Computed values

[PET-OMat-S (machine-learned potential)] NbTiN2 (space group P-6m2): K0 = 281 GPa
[SevenNet-0 (machine-learned potential)] Nb2CSi (space group R-3m): K0 = 197 GPa
[PET-OMat-S (machine-learned potential)] 2H-SiGe: K0 = 72 GPa
[GFN1-xTB (tight binding)] GeSi5 (space group P3m1): K0 = 83 GPa
[AM05] ScH2F (space group P4/mmm): K0 = 56 GPa
[PET-OMat-S (machine-learned potential)] RuNi3Si4 (space group Pm): K0 = 179 GPa
[PET-OMat-S (machine-learned potential)] hexagonal Cr1 N2 Zr1 (space group P-6m2): K0 = 185 GPa
[GGA-PBEsol] MgCdZnTe3 (space group P3m1): K0 = 42 GPa
[PET-OMat-S (machine-learned potential)] ScRu3C (space group Pm-3m): K0 = 231 GPa
[GGA-PBE] trigonal As1 Ga3 P2 (space group P3m1): K0 = 71 GPa
[AM05] cubic Mg3 Se4 Zn1 (space group P-43m): K0 = 51 GPa
[PET-OMAD-S (machine-learned potential)] InBP2 (space group P-4m2): K0 = 100 GPa
[GGA-PBE] tetragonal Hg3 S1 Se2 (space group I-4m2): K0 = 45 GPa
[GGA-PBEsol] tetragonal Nb1 S4 Sc1 (space group I-4): K0 = 10 GPa
[PET-MAD-S 1.6 (machine-learned potential)] monoclinic Al1 Ga2 N6 Sc3 (space group C2/m): K0 = 212 GPa
[GGA-PBEsol] cubic tungsten carbide (space group Fm-3m): K0 = 392 GPa [experiment: WC (WC-type (Bh), P-6m2): bulk modulus 384 GPa (given as compressive modulus)]
[SevenNet-l3i5 (machine-learned potential)] monoclinic O1 P1 Ta1 (space group C2/m): K0 = 110 GPa
[MACE-MPA-0 (machine-learned potential)] tetragonal Ni2 Ti1 W1 (space group P4/mmm): K0 = 197 GPa
[PET-OMAD-S (machine-learned potential)] cubic perovskite barium tin oxide, fixed PbSnO₃ cell: K0 = 178 GPa [experiment: unstrained BaSnO3 (Pm-3m): bulk modulus 145.8 GPa (polycrystal, 95% dense, ultrasonic pulse-echo)]
[MACE-MPA-0 (machine-learned potential)] rutile niobium dioxide: K0 = 230 GPa [experiment: NbO2 (I41/a): bulk modulus 235 GPa]
[SevenNet-l3i5 (machine-learned potential)] monoclinic Cu1 O4 Zn3 (space group Cm): K0 = 121 GPa
[PET-OMat-S (machine-learned potential)] orthorhombic Ge7 Pb1 (space group Pmm2): K0 = 50 GPa
[PET-OMat-S (machine-learned potential)] cubic C1 Ru3 Zr1 (space group Pm-3m): K0 = 249 GPa
[GFN1-xTB (tight binding)] Ti3CN2 (space group Immm): K0 = 247 GPa
[MACE-MPA-0 (machine-learned potential)] orthorhombic Al1 As1 Cu1 Pt1 (space group Pmn2₁) (remark: doubtful: it relaxed to a cell whose proportions differ from the given one's by over 8%): K0 = 108 GPa
[optB88-vdW] B2 ScAg: K0 = 83 GPa
[PBE+D3(BJ)] rock-salt lithium chloride (space group Fm-3m): K0 = 40 GPa [experiment: bulk modulus 31.5 GPa (NaCl type)]
[SevenNet-l3i5 (machine-learned potential)] monoclinic Co3 Ge1 Pd1 Si3 (space group Pm) (remark: doubtful: it relaxed to a cell whose proportions differ from the given one's by over 8%): K0 = 153 GPa
[GGA-PBEsol] orthorhombic Ba3 O9 Sn1 Ti2 (space group Cmm2): K0 = 142 GPa
[BLYP] Cu3Au-type Pt₃Zn: K0 = 182 GPa
[r²SCAN] orthorhombic strontium hydride (space group Pnma), fixed BaH₂ cell: K0 = 12 GPa [experiment: SrH2 (P63/mmc): bulk modulus 42.4 GPa (extrapolated to zero pressure from above about 7 GPa, at room temperature, by x-ray diffraction under compression, on a powder)]
[GGA-PBEsol] SrCaTi2O6 (space group P4/mmm): K0 = 188 GPa